Calculated properties

Compound; Space group; Case; Functional; Remark; Result; experiment
Ba2GeO4; #139; -; evGW@r2SCAN; -; calculated energy band gap 4.94 eV; -
K2RbI3; #164; -; DFT (PBEsol); -; formation energy per atom -1.63 eV per atom; -
PdPtSe4; #12; -0.75% biaxial strain in the (100) plane; rVV10; -; calculated energy band gap 0.00 eV; -
Sn3TeS2Se3; #156; -; rVV10; -; B_0 33 GPa; -
AlLi2O2F; #164; -; RPA@r2SCAN; -; formation energy per atom -3.09 eV per atom; -
In2Pt3S2; #166; -; DFT (r2SCAN); -; formation energy per atom -0.50 eV per atom; -
kesterite SnZnCu2S4; -; +1% uniaxial strain along [001]; DFT (r2SCAN); -; "energy relative to the unstrained structure 0.334 meV/atom; uniaxial stress (tension positive) 0.548 GPa"; -
gamma-TiAl; P4/mmm; -3% uniaxial strain along [001]; optB88-vdW; -; "D(E) averaged from about 0.2 eV below to about 0.2 eV above E_F 0.912 states/eV per atom; mean Fermi velocity ⟨v_F⟩ 3.633 10⁵ m/s; energy relative to the unstrained structure 4.450 meV/atom; uniaxial stress (tension positive) -2.687 GPa"; -
BaSbO3; R-3; -2.25% biaxial strain in the (11-20) plane; BEEF-vdW; -; "energy relative to the unstrained structure 10.36 meV/atom; mean in-plane stress σ_∥ (positive = tensile) -4.795 GPa"; -
TiSe2; #60; -1.6% biaxial strain in the (001) plane; DFT (r2SCAN); -; mean atomic volume 21.6 Å³/atom; unstrained TiSe2 (P-3m1): volume = 21.80 Å³/atom (diffraction)
Au2KRbSe2; #164; -; SCAN; -; calculated energy band gap 0.00 eV; -
GaAl3Ag4Sc4; #44; -; DFT (r2SCAN); doubtful: the cell and its end members may not have kept one structure; formation energy referenced to the P-6m2 phases of ScAgGa and ScAgAl -1.375 meV/atom; -